First-principles data

crystal, space group, expt., method, remark, highest-frequency Γ mode without LO–TO splitting [cm-1]
BaMnO3, P63mc, "highest zone-centre phonon 660 cm⁻¹ (single crystal, 295 K, Raman)", vdW-DF3-opt2, without LO-TO splitting, 656
calcite-type FeBO3, -, -, vdW-DF-cx, without LO-TO splitting, 1161
ZrSiS, P4/nmm, "highest zone-centre phonon 347 cm⁻¹ (tetragonal PbFCl-type, single crystal, 300 K, Raman spectroscopy)", DFT (LDA), without LO-TO splitting, 366
chalcopyrite AgGaS2, I-42d, highest zone-centre phonon 368 cm⁻¹ (a transverse E mode), SCAN, without LO-TO splitting, 361
monoclinic BiMnO3, C2/c, "highest zone-centre phonon 637.4 cm⁻¹ (300 K, Raman scattering)", PBE+U, without LO-TO splitting, 555
cubic BAs, -, "highest zone-centre phonon 698 cm⁻¹ (zinc blende, single crystal, 294 K, Raman spectroscopy)", revPBE+D3, without LO-TO splitting, 710
inverse spinel NiFe2O4, Imma, "NiFe2O4 (alloy, Fd-3m): highest zone-centre phonon 705 cm⁻¹ (295 K, polarized Raman)", revPBE, without LO-TO splitting, 584
Ti3AlC2, P63/mmc, highest zone-centre phonon 658 cm⁻¹ (Raman scattering), HSEsol, without LO-TO splitting, 706
zinc-blende InP, F-43m, "highest zone-centre phonon 305 cm⁻¹ (zinc blende, single crystal, 300 K, Raman scattering)", "PBEsol, harmonic, on the crystal relaxed again in that", without LO-TO splitting, 296
tiemannite (HgSe), -, highest zone-centre phonon 132 cm⁻¹ (far-infrared reflectivity), "PET-OMAD, harmonic, on a structure that the potential relaxed and DFT didn't", without LO-TO splitting, 125
NaCl-type LaS, -, -, BEEF-vdW, without LO-TO splitting, 248
tausonite (SrTiO3), -, "highest zone-centre phonon 546.1 cm⁻¹ (cubic perovskite, single crystal, 300 K, FTIR reflectivity)", "PET-MAD, harmonic, on a structure that the potential relaxed and DFT didn't", without LO-TO splitting, 522
tetragonal BiOCl, P4/nmm, -, rVV10, without LO-TO splitting, 449
YLF (LiYF4), -, highest zone-centre phonon 447 cm⁻¹ (Raman), r²SCAN0, without LO-TO splitting, 476
wurtzite InN, -, "InN (F-43m): highest zone-centre phonon 457 cm⁻¹ (film, Raman scattering)", revPBE, without LO-TO splitting, 529
scheelite-type BaMoO4, -, highest zone-centre phonon 892 cm⁻¹ (spontaneous Raman), DFT (PBEsol), without LO-TO splitting, 892
rock salt EuTe, -, "EuTe (Fm-3m): highest zone-centre phonon 109.5 cm⁻¹ (film, 5 K, far-infrared transmission)", hybrid DFT (HSE06), without LO-TO splitting, 101
Li3NiCoMnO6, C2, -, HSE06+D3, without LO-TO splitting, 649
marshite (CuI), -, "highest zone-centre phonon 133 cm⁻¹ (single crystal, 80 K, Raman)", "PET-OMAD, harmonic, on a structure that the potential relaxed and DFT didn't", without LO-TO splitting, 144
zinc-blende CuCl, F-43m, "highest zone-centre phonon 173 cm⁻¹ (single crystal, 80 K, Raman)", r²SCAN0, without LO-TO splitting, 160
Ta2AlC MAX phase, P63/mmc, -, optB86b-vdW, without LO-TO splitting, 668
xenotime YbPO4, -, "highest zone-centre phonon 1065 cm⁻¹ (295 K, micro-Raman)", DFT (PBE), without LO-TO splitting, 1002
B2 TlCl, -, zone-centre TO phonon 63.2 cm⁻¹, BEEF-vdW, without LO-TO splitting, 23
corundum-type Mg4Ta2O9, P-3c1, "highest zone-centre phonon 823 cm⁻¹ (powder, 84 K, Raman scattering)", rVV10, without LO-TO splitting, 786
wurtzite ZnO, -, "highest zone-centre phonon 551.7 cm⁻¹ (single crystal, 10 K, inelastic neutron scattering)", LAK, without LO-TO splitting, 537
cubic SiP2O7, Pa-3, "highest zone-centre phonon 1234 cm⁻¹ (cubic, polycrystal, Ag mode, Raman spectroscopy)", RPBE, without LO-TO splitting, 1285
BiCu3S3, P212121, "BiCu3S3 (P212121): highest zone-centre phonon 331 cm⁻¹ (film, Raman)", vdW-DF2, it relaxed far from the starting structure; without LO-TO splitting, 347
delafossite CuGaO2, R-3m, "highest zone-centre phonon 729 cm⁻¹ (rhombohedral delafossite, Raman spectroscopy)", MS2, without LO-TO splitting, 713
Cs2HfF6, P-3m1, -, SCAN, without LO-TO splitting, 596
KTaO3, Pm-3m, "highest zone-centre phonon 838 cm⁻¹ (cubic perovskite, 232 K, infrared reflectance)", optB88-vdW, without LO-TO splitting, 526
K3SbS4, Cmc21, "highest zone-centre phonon 390 cm⁻¹ (powder, Raman)", PBE+D3, without LO-TO splitting, 365
trigonal Li2ZrF6, -, -, revPBE+D3, without LO-TO splitting, 562